Calculated properties

monoclinic AmI₂ (americium diiodide) (#14), (001) face, film thickness 7.6 Å by r2SCAN+SOC -> VBM depth below vacuum 4.05 eV
orthorhombic CaAuIn₂(110) (#63), film thickness 8.4 Å by HSE -> computed band gap 0.00 eV; vs expt.: bulk CaAuIn2 (Cmcm): band gap 0 eV (metallic, no gap)
Ti (R-3m), (11-20) surface, 7.2 Å film by r²SCAN -> WF 3.31 eV; vs expt.: Ti (P63/mmc): work function 4.33 eV (approximate)
Ba5Mg (P4/mmm), (110) surface, 6.1 Å film by r²SCAN (remark: doubtful) -> average DOS within approximately ±0.2 eV of the Fermi level 1.356 states/eV per atom
triclinic Sb₂S₃ (antimony(III) sulfide) (#2), substitutional Si impurity at the Sb site (Si(Sb)) (site 3 of 4), substitution level 1/16 by r2SCAN+rVV10 -> cell spin magnetic moment 1 μB, maximum local spin moment 0.250 μB
monoclinic Mg₄Pd₆SnPb (#12) by r2SCAN+rVV10+SOC (remark: doubtful: it includes the strain energy of another functional's geometry) -> enthalpy of formation -0.61 eV per atom
hexagonal MgV₄AlC₂ (#187), substitutional Pb impurity at the Al site (Pb(Al)), substitution level 1/4 by r²SCAN -> average DOS within approximately ±0.4 eV of the Fermi level 0.639 states/eV per atom
4H-PbI2 (P63mc), Bi substituting for Pb, 25% Bi by r2SCAN+D3(BJ) (remark: doubtful: the moment doesn't fit the electron count, so bands are partly filled on this k-mesh) -> cell spin magnetic moment 0.609 μB, maximum local spin moment 0.251 μB